Within HISS, orthorhombic Mo$_{4}$SiCN$_{2}$ (space group No. 25) is found to have a calculated band gap of 0.00 eV.

Within rVV10, orthorhombic HgAt$_{2}$ (space group No. 36) is found to have a calculated band gap of 0.70 eV.

Within HSE, tetragonal IrCuMg$_{4}$ intermetallic (space group No. 123) (fixed IrCuIn$_{4}$ cell) is found to have a calculated band gap of 0.00 eV.

tetragonal KHI$_{2}$ (space group No. 140) ((001) biaxial strain, ε = -1.5%) was studied in HSE, where its calculated band gap equals 4.70 eV.

Within HSEsol+SOC, IrO2 (space group P42/mnm) is found to have a calculated band gap of 0.00 eV. Measurements on IrO2 (P42/mnm) find a band gap of 0 eV (rutile, metallic, no gap).

tetragonal Ti$_{5}$SnIn$_{2}$O$_{2}$ (titanium tin indium oxide) (space group No. 139) was studied in r²SCAN, where its calculated band gap equals 0.00 eV.

cubic InSnP (indium tin phosphide) (space group No. 216) was studied in HSE, where its calculated band gap equals 0.00 eV.

Within HSE, orthorhombic Mg$_{5}$SSe$_{4}$ (space group No. 71) is found to have a calculated band gap of 2.69 eV.

rhombohedral Al$_{4}$NAs$_{2}$P (space group No. 160) was studied in AM05, where its calculated band gap equals 0.00 eV.

Within HSE, tetragonal Ti$_{3}$MoRu$_{2}$ intermetallic (space group No. 123) (fixed Zr$_{3}$MoRu$_{2}$ cell) is found to have a calculated band gap of 0.00 eV.

Hf2TaCu (space group P4/mmm) was studied in HSE, where its calculated band gap equals 0.00 eV.

Within SG4, cubic PdSe$_{2}$ (palladium selenide) (space group No. 205) (at 4 GPa) is found to have a calculated band gap of 0.00 eV. Experimentally, PdSe2 (layered pentagonal, Pbca) at ambient pressure has a band gap of 0.49 eV (300 K, photoconductor spectral response).

tetragonal Sc$_{2}$CrN$_{3}$ (scandium chromium nitride) (space group No. 139) (fixed Sc$_{2}$TiN$_{3}$ cell) was studied in rVV10, where its calculated band gap equals 0.00 eV.

Within AM05, tetragonal CuPN$_{2}$ (space group No. 122) is found to have a calculated band gap of 1.69 eV.

Within HSE, triclinic Li$_{2}$CaMgBr$_{4}$Cl$_{2}$ (space group No. 1) (+2% [010] uniaxial strain) is found to have a calculated band gap of 5.78 eV.

Within vdW-DF-C09, cubic Ti$_{3}$Ge (titanium germanide) (space group No. 221) is found to have a calculated band gap of 0.00 eV.

rhombohedral Ge$_{2}$Si$_{3}$C$_{2}$ (space group No. 160) (at 4 GPa) was studied in HSE, where its calculated band gap equals 0.00 eV.

Within GGA-PBEsol, monoclinic HfSnO$_{4}$ (hafnium tin oxide) (space group No. 15) ((100) biaxial strain, ε = +0.75%) is found to have a calculated band gap of 2.99 eV.

orthorhombic ZrV$_{2}$Mo$_{3}$ intermetallic (space group No. 65) (fixed TiV$_{2}$Mo$_{3}$ cell) was studied in vdW-DF2, where its calculated band gap equals 0.00 eV.

Within MGGAC, YScCu2Ga2 (space group P-3m1) is found to have a calculated band gap of 0.00 eV.

cubic Pt$_{2}$CuIn intermetallic (space group No. 225) was studied in HSE, where its calculated band gap equals 0.00 eV.

PbHgS2 (space group Pmc21) (on the lattice of CdHgS2) was studied in HSE03, where its calculated band gap equals 1.20 eV.

Within HSEsol, cubic V$_{2}$WMo intermetallic (space group No. 225) (at 6 GPa) is found to have a calculated band gap of 0.00 eV.

Within HISS, trigonal CPb$_{3}$ (space group No. 156) is found to have a calculated band gap of 0.00 eV.

Within rSCAN, tetragonal Sr$_{2}$Ag$_{2}$SiGe (space group No. 99) is found to have a calculated band gap of 0.00 eV.

Within SG4, Sc2ZnSi2 (space group P4/mbm) is found to have a calculated band gap of 0.00 eV.

Within GGA-PBEsol, cubic Si$_{4}$GeSn$_{3}$ (space group No. 215) is found to have a calculated band gap of 0.00 eV.

Within SOGGA11, V4AuCuC2 (space group P-6m2) is found to have a calculated band gap of 0.00 eV.

Ba4As2ClBr (space group P2/m) was studied in HSE, where its calculated band gap equals 1.84 eV.

orthorhombic Ca$_{2}$Ta$_{2}$O$_{7}$ (calcium tantalum oxide) (space group No. 63) (at 20 GPa) was studied in r²SCAN, where its calculated band gap equals 3.52 eV.

cubic Y$_{3}$AlN (yttrium aluminum nitride) (space group No. 221) ((111) biaxial strain, ε = +0.8%) was studied in BLYP, where its calculated band gap equals 0.00 eV.

Within MS0, BaGaSi (space group P4/nmm) is found to have a calculated band gap of 0.00 eV.